DFT results

- MgIn2Se3S [P1]: PBEsol formation energy -0.7 eV per atom
- YAP (YAlO3), uniaxial strain ε = -1.2% along [100]: SevenNet-l3i5 (machine-learned potential) volume 10 Å³ per atom; vs measured: unstrained YAlO3 (P63/mmc): volume 12.34 Å³/atom (diffraction)
- Li2GeSiS4 [Fmm2, no. 42]: r2SCAN formation energy -0.9 eV per atom
- CuGeBi [F-43m, no. 216]: HSE06 volume 22 Å³ per atom
- MgTlBi [F-43m, no. 216]: HSE06 (remark: doubtful) hole mass (harmonic mean over directions) 0.110 m_e
- rock-salt SrO [Fm-3m]: r2SCAN (remark: without LO-TO splitting) highest zone-center phonon 217 cm⁻¹; vs measured: highest zone-centre phonon 224 cm⁻¹
- CaIn2Ge2 [P-3m1, no. 164]: HSE06 density of states within about 0.2 eV of the Fermi level 0.073 states/eV per atom
- CaHfCu4Al2 [P-6m2, no. 187]: r2SCAN volume 16 Å³ per atom